Compound & Space group & Case & experimental value & Functional & Remark & Result \\
\hline
In$_3$Al$_2$P$_5$ & Imm2 & - & In3Al2P5 (alloy, P63mc): band gap 2.23 eV (nanostructure, 300 K, photoluminescence) & HSE03 & - & computed widest gap in the density of states around E$_F$ 2.098 eV; computed HOMO-LUMO gap 2.098 eV \\
CdI2-type platinum diselenide & - & Bi replacing Se, 1/18 substitution & - & SevenNet-0 (machine-learned potential) & doubtful: it includes the strain energy of another functional's geometry & energy of substitution -0.16 eV \\